Calculated properties

ordered AlSb₀.₂₅As₀.₇₅ (P4̄3m) by rSCAN => bulk elastic modulus 70 GPa
ZrTi3Si3Ge (Pm), +2.4% biaxial strain in the (001) plane by DFT-LDA => density of states within about 0.2 eV of the Fermi energy 0.397 states/eV per atom
calcium metaniobate (R3) by MACE-MPA-0 (machine-learned potential) (remark: without LO-TO splitting) => highest phonon wavenumber at q = 0 (without LO–TO splitting) 869 cm-1 [experimental value: CaNb2O6 (Pbcn): highest zone-centre phonon = 904 cm⁻¹ (powder, FT-Raman at room temperature)]
ordered Mg₀.₅Zn₀.₅O (P3m1), under biaxial strain of +3% in the (0001) plane by r2SCAN meta-GGA (remark: doubtful: it includes the strain energy of another functional's geometry) => strain energy 21.94 meV/atom
ScPb2SbO6 (Fm-3m) by SevenNet-0 (machine-learned potential) => longitudinal sound velocity v_l (polycrystalline) 5.466 km/s, transverse elastic wave velocity in the polycrystal 3.007 km/s, elastic Debye temperature θ_D 416.9 K
γ-Ni₃Mo by DFT (PBEsol) => density of states within about 0.2 eV of the Fermi energy 0.780 states/eV per atom
Bi₂SeTe₂, freestanding sheet, uniaxial strain ε_yy = -2%, y in-plane and ⊥ shortest lattice vector by DFT (PBE) => strain energy 2.171 meV/atom, σ_2D (uniaxial, tensile positive) -1.050 N/m
Zn₂Cd₂S₃Se (P3m1) by SCAN => E_form -0.82 eV atom⁻¹
Ga₃Sc₂YN₆ (C2) by PET-OMat-S (machine-learned potential) => volume 11.3 Å³ per atom
TiSeTe, sheet, on the lattice of MoSeTe by DFT (PBE) (remark: doubtful) => work function φ 4.80 eV
Ga₁₀PdEu₂ (I4/mmm) by PBE+U => cell parameter a 4.425 angstrom, c lattice constant 27.21 angstrom
sodium plumbite (P2₁2₁2₁) by MACE-MPA-0 (machine-learned potential) => E_form -1.36 eV atom⁻¹